Benchmark for C6H4CoN4O2 (P212121)

Volume: calculated: r²SCAN+rVV10 10.71 Å³/atom | measured: 11.41 Å³/atom (293 K, diffraction)